trigonal CsLaSe₂O₈ (P3̄m1) by r2SCAN → D_calc 3.561 g/cm3, average distance from each atom to its closest neighbor 1.846 Å, lattice constant a 5.869 Å, c 8.718 Å, mean distance between the selenium site and the 4 closest atoms 1.642 Å
trigonal Ga₄Al₄TeSe₇ (P3m1), +2% uniaxial strain along [11-20] by DD-RSH-CAM+SOC → calculated bandgap energy 1.29 eV
cubic MgZrPdAl (F4̄3m) by OFR2 → volume 17.5 Å^3/atom
tetragonal TaV₃Pt₄ (I4/mmm) by LDA (remark: doubtful: it includes the strain energy of another functional's geometry) → VPt–TaPt mixing energy (P4/mmm endmembers as reference) 9.712 meV atom⁻¹
monoclinic Ge₆S₂Te₃Se (Cm) by B3LYP → calculated direct band gap 1.097 eV
monoclinic Al₂BiAsTe₄ (P2/m) by r2SCAN → volume 27.3 Å^3/atom
tetragonal CaSnN₂ (I4̄2d) by r2SCAN → calculated direct band gap 1.712 eV [lab value: CaSnN2 (R-3m): band gap = 2.3 eV (UV-vis diffuse reflectance)]
Mo3Au2 (I4/mmm) by r2SCAN+SOC → D(E) averaged from about 0.2 eV below to about 0.2 eV above EF 0.718 states/eV per atom
trigonal TiTaAlC (P3̄m1) by LDA+SOC (remark: doubtful: it includes the strain energy of another functional's geometry) → ΔHf -0.67 eV/atom
orthorhombic LaLu₃O₆ (Pmn2₁) by PBEsol → volume 12.7 Å^3/atom
tetragonal VPt (P4/mmm) by PBEsol → compression modulus 272 GPa
trigonal Ga₃PSb₂ (P3m1), at 2 GPa by PBEsol → D(E) averaged from about 0.2 eV below to about 0.2 eV above EF 0.045 states/eV per atom
rhombohedral Al₄Ga₂SbAs₅ (R3) by HSE06 → volume 23.9 Å^3/atom
monoclinic TiNb₄ (C2/m) by HSE06 → lowest Γ-point phonon frequency excluding acoustic modes (imaginary reported as negative) 76.73 1/cm
tetragonal ZrTiZn₂Si₄ (P4mm) by PET-OMAD-S (machine-learned potential) → lowest Γ-point phonon frequency excluding acoustic modes (imaginary reported as negative) 121.5 1/cm
hexagonal ditantalum nitride (P6₃/mmc), on the lattice of Re2N by HSE06 → D(E) averaged from about 0.2 eV below to about 0.2 eV above EF 0.338 states/eV per atom
B2 iron monoaluminide by MS-B86bl → D(E) averaged from about 0.4 eV below to about 0.4 eV above EF 1.083 states/eV per atom, degree of spin polarisation around EF -71.73 %, largest single-site spin moment (m_max) 0.695 μB [lab value: ordered moment = 0 μB (for Fe)]
trigonal Hg₃Zn₃S₅Se (P3m1) by r2SCAN → harmonic average of the effective mass of holes over crystal directions 0.253 m₀
tetragonal ordered Hf₀.₅Zr₁.₅P (I4mm) by AM05 → ΔHf -1.07 eV/atom
tetragonal silica (I4̄) by r2SCAN+D3(BJ) → static dielectric constant 3.6 [lab value: SiO2 (amorphous, quartz glass): static permittivity = 3.8]
monoclinic nickel monoboride (C2/m) by PBEsol → volume 8.6 Å^3/atom [lab value: NiB (Cmcm): volume = 8.02 Å³/atom (diffraction)]
CdZn2S2Te (P3m1) by PET-OMat-S (machine-learned potential) → lowest Γ-point phonon frequency excluding acoustic modes (imaginary reported as negative) 41.29 1/cm, mean κ_lat (T = 300 K) 6.403 W/(m·K), κL perpendicular to c at 300 K 6.419 W/(m·K), c-axis lattice thermal conductivity at 300 K 6.370 W/(m·K), average lattice thermal conductivity of the isotopically pure crystal at 300 K 6.581 W/(m·K)
tetragonal ordered GeAs₀.₇₅P₀.₂₅ (I4mm) by PBEsol → compression modulus 76 GPa
monoclinic HgPb₂I₄ (C2/m) by PBEsol → volume 46.9 Å^3/atom